crystal, symmetry, system, method, remark, result, observed
Cu4 Hf1 Si4 Ti2, Imm2, -0.5% (010) biaxial strain, DFT (PBEsol), -, V/N 13.6 Å^3/atom, -
Co5Ni3Pt2, Amm2, -, DFT (PBEsol), -, heat of formation -0.01 eV atom⁻¹, -
Al1 Cr1 O2 Zr6, Amm2, -, hybrid DFT (HSE06), -, theoretical electronic band gap 0.00 eV, -
Pt1 S4 Zr1, P2/m, "+1% [001] uniaxial strain, lateral dimensions fixed", optB88-vdW, doubtful, orientationally averaged effective hole mass (harmonic average) 0.992 m_e, -
Be1 Cd1 Pb2 S4, P3m1, in the unit cell of Pb2CdBeSe4, WC, -, orientationally averaged effective hole mass (harmonic average) 1.683 m_e, -
Pb2 Te3, P1, -, DFT (r2SCAN), -, heat of formation -0.34 eV atom⁻¹, -
ZnSe (zinc selenide), P42/mnm, -0.75% (100) biaxial strain, DFT (PBEsol), -, V/N 23.5 Å^3/atom, unstrained ZnSe (F-43m): volume = 22.76 Å³/atom (diffraction)
O3 Pb1 V1, P21/m, -, DFT (PBEsol), -, bulk modulus K 49 GPa, -
Ga2Al2N3P, Cm, +2% uniaxial strain along [001], optB88-vdW, -, mean density of states in a window of roughly ±0.2 eV centred on EF 0.040 states/eV per atom, -
MnAgCuAl, F-43m, +1% biaxial strain in the (001) plane, mBEEF, -, mean density of states in a window of roughly ±0.2 eV centred on EF 0.344 states/eV per atom; average electron speed at the Fermi level 8.058 10⁵ m/s; spin polarization near the Fermi level -24.77 %; maximum spin magnetic moment on a single atom 3.969 Bohr magnetons, -
B3 In2 N5, I-4m2, at 8 GPa, LAK, -, average electron effective mass 0.27 m_e, -
ordered Cd0.5Zn0.5Te, P-4m2, "ε_[110] = +1%, uniaxial", AM05, -, average electron effective mass 0.07 m_e, -